Computed values

r2SCANh run on Al16Ga15Ge2As31 (R3m) finished: formation enthalpy = -0.5 eV/atom
G0W0@r2SCAN run on InPS4 (I-4) finished: offset of the lowest direct bandgap above the fundamental bandgap in one-shot GW before excitonic corrections = 0.18 eV
HSE06 run on AlLiSi2N4 (I-4) finished: calculated bandgap energy = 4.6 eV
HSE06 run on TiPbO4 (P2/c) finished: calculated minimum direct energy gap = 3.34 eV
r²SCAN run on GaNi20Ge2B6 (Fm-3m) finished: magnetic moment = 0.0 μ_B/atom
r2SCAN+rVV10 run on FeZrTe (F-43m) finished: elastic shear modulus = 84 GPa, modulus of elasticity = 213 GPa
r2SCAN+rVV10 run on MgCs2S3 (Cc) finished: atomic volume = 32 Å^3/atom
r2SCAN+rVV10 run on Ga2Te3 (P42/mnm) finished: volumetric mass density = 5.29 g/cm³, energy above the convex hull of competing phases = 58 meV atom⁻¹, crystal binding energy relative to isolated atoms = 3.04 eV/atom; vs measured: Ga2Te3 (F-43m): cohesive energy 3.04 eV per atom (heats of formation); Ga2Te3 (zinc blende, F-43m): density 5.57 g/cm³
r²SCAN run on FeCoSi (Pnma), (013) surface finished: E_surf = 1.8 J/m2
r2SCAN+rVV10 run on Sn2GaLiO6 (Pnn2) finished: calculated bandgap energy = 2.9 eV
HSE06 run on BaSr3Ga2Nb2O12 (Ibam) finished: calculated bandgap energy = 4.8 eV
r²SCAN run on AlNaGeO4 (Pna21), (010) slab finished: E_surf = 1.1 J/m2
r2SCAN+U+rVV10 run on NbCuO3 (C2/m) finished: volumetric mass density = 5.05 g/cm³, energy above the convex hull of competing phases = 66 meV atom⁻¹
r2SCAN+U run on FeLa2LiO6 (I-42m) finished: atomic volume = 14 Å^3/atom
the study of a defect (r2SCAN, against HSE06's band edges) run on TiNdO2N (P212121), substitutional F impurity at the O site finished: defect formation energy for a midgap Fermi level, minimized over the allowed atomic chemical potentials = 0.16 eV
band alignment in G0W0 (on r2SCAN's bands) run on Cd(OH)F (P-3m1), (0001) surface finished: E_vac − E_VBM at the G0W0 level = 9.85 eV, E_vac − E_CBM (G0W0, most stable face) = 4.95 eV
HSE06+D3 run on Li4NaCs2SbTe2 (R3m) finished: calculated minimum direct energy gap = 1.78 eV, calculated E_gap with SO coupling = 1.58 eV, volumetric mass density = 4.12 g/cm³, energy above the convex hull of competing phases = 69 meV atom⁻¹
LDA run on VNb4Ti4Na2N11 (R-3m) finished: atomic volume = 10 Å^3/atom
r²SCAN run on Be2MgN2 (P-3m1) finished: volumetric mass density = 3.09 g/cm³, energy above the convex hull of competing phases = -93 meV atom⁻¹, crystal binding energy relative to isolated atoms = 4.99 eV/atom
r2SCAN+rVV10 run on Al2TeO6 (P42/mnm), (110) slab finished: IE (semilocal DFT) = 8.47 eV, semilocal EA = 5.37 eV
LDA against the same mixture relaxed again run on Zr2TlS4 (P21/m), compare: mixture finished: E(compound) − E(competing-phase mixture) in DFT-LDA = -10 meV atom⁻¹
r²SCAN run on Pt2Fe4Ca (P42/mnm) finished: elastic shear modulus = 40 GPa, modulus of elasticity = 108 GPa
a Pourbaix diagram (r2SCAN, with tabulated energies of ions and oxides) run on TcTi7La8Sb8O48 (P312), pH: 7 finished: Gibbs free energy relative to the stable Pourbaix phases at 1.23 V and pH 7 = 0.03 eV/atom, fraction of atoms, not counting oxygen and hydrogen, that pass into solution or the gas phase at pH 7 and a potential of 1.23 V = 12 %, volume of oxygen-bearing solid decomposition products relative to the original volume at 1.23 V and pH 7 = 0.8
r²SCAN run on Ti2NbIn2N2 (R3m) finished: elastic shear modulus = 60 GPa, modulus of elasticity = 159 GPa
r²SCAN run on Ba3Cr2S6 (R-3c) finished: max. atomic moment = 2.78 Bohr magnetons, magnetization = 0.00 T, lowest energy among non-FM spin configurations, referenced to FM = -23.2 meV per magnetic atom
r²SCAN run on YVRu2 (Fm-3m), (110) surface finished: vacuum work function = 3.5 eV
r2SCAN+rVV10 run on CuThCsPo3 (P21/m) finished: bulk modulus K = 21 GPa
G0W0 with spin-orbit coupling run on Ag2Cs2SiTe4 (Ibam) finished: calculated bandgap energy = 2.3 eV
r²SCAN run on Tl23GaP12O42 (P31m) finished: formation enthalpy = -1.8 eV/atom
HSE06 without dispersion (on r2SCAN+rVV10's structures) run on Mo2Sb2O11 (R32), scheme: MBD-FI, parts: layers finished: HSE06 exfoliation energy without dispersion correction = 2.4 meV/Å²
r²SCAN run on PtNi (P-3m1) finished: atomic volume = 13 Å^3/atom
r²SCAN run on Pd2Mn (Pnma) finished: atomic volume = 15 Å^3/atom